{"compound": "La4Ti3O12", "space_group": "R-3", "system": "-0.8% biaxial strain in the (0001) plane", "method": "r2SCAN", "lattice constant a [Å]": 5.521, "lattice constant c [Å]": 26.37, "density [g/cm³]": 6.378, "mean distance to the nearest neighbour [Å]": 2.017, "shortest distance from Ti to its first shell of neighbours [Å]": 1.865, "longest distance from Ti to its first shell of neighbours [Å]": 2.085, "experiment": "unstrained La4Ti3O12 (12R, R-3): a = 5.551, c = 26.178 Å"}
{"compound": "Pd₃Ag₂", "space_group": "P4/mmm", "system": "biaxial ε∥ = +1%, (001) plane", "method": "r2SCAN", "lattice constant a [Å]": 2.823, "lattice constant c [Å]": 19.89, "density [g/cm³]": 11.21, "mean distance to the nearest neighbour [Å]": 2.804, "shortest distance from Pd to its first shell of neighbours [Å]": 2.760, "longest distance from Pd to its first shell of neighbours [Å]": 2.836}
{"compound": "Ag4In3", "space_group": "I4/mmm", "system": "at 5 GPa", "method": "r2SCAN", "lattice constant a [Å]": 3.602, "lattice constant c [Å]": 20.47, "density [g/cm³]": 9.700, "mean distance to the nearest neighbour [Å]": 2.840, "shortest distance from In to its first shell of neighbours [Å]": 2.815, "longest distance from In to its first shell of neighbours [Å]": 3.091}
{"compound": "HgInGa₄Se₈", "space_group": "P4̄2m", "method": "r2SCAN", "lattice constant a [Å]": 5.628, "lattice constant c [Å]": 11.80, "density [g/cm³]": 5.448, "mean distance to the nearest neighbour [Å]": 2.489}
{"compound": "ordered Mg₀.₅Hg₀.₅Te", "space_group": "Pmn2₁", "method": "HSE06", "lattice constant a [Å]": 4.618, "lattice constant b [Å]": 9.179, "lattice constant c [Å]": 6.513, "density [g/cm³]": 5.775, "mean distance to the nearest neighbour [Å]": 2.808, "shortest distance from Hg to its first shell of neighbours [Å]": 2.837}
{"compound": "Ag₂GeS₃", "space_group": "Cmc2₁", "method": "HSE06", "lattice constant a [Å]": 11.95, "lattice constant b [Å]": 7.056, "lattice constant c [Å]": 6.440, "density [g/cm³]": 4.705, "mean distance to the nearest neighbour [Å]": 2.311, "shortest distance from Ge to its first shell of neighbours [Å]": 2.170, "experiment": "a = 11.791, b = 7.079, c = 6.344 Å (diffraction, on the paper's own axes), density = 4.82 g/cm³ (orthorhombic, experimental)"}
{"compound": "alpha-Zn₃P₂", "system": "-1.2% uniaxial deformation along [001]", "method": "r2SCAN", "lattice constant a [Å]": 8.064, "lattice constant c [Å]": 11.18, "density [g/cm³]": 4.715, "mean distance to the nearest neighbour [Å]": 2.340, "shortest distance from P to its first shell of neighbours [Å]": 2.312, "longest distance from P to its first shell of neighbours [Å]": 2.581, "experiment": "unstrained Zn3P2 (D5_9, P42/nmc): a = 8.089, c = 11.407 Å; unstrained Zn3P2 (tetragonal D5_9 type, P42/nmc): density = 4.55 g/cm³"}
{"compound": "In₆GaAlN₈", "space_group": "P3m1", "system": "biaxial ε∥ = -1.2%, (0001) plane", "method": "r2SCAN", "lattice constant a [Å]": 6.803, "lattice constant c [Å]": 5.623, "density [g/cm³]": 6.615, "mean distance to the nearest neighbour [Å]": 2.000, "shortest distance from N to its first shell of neighbours [Å]": 1.882, "longest distance from N to its first shell of neighbours [Å]": 2.173}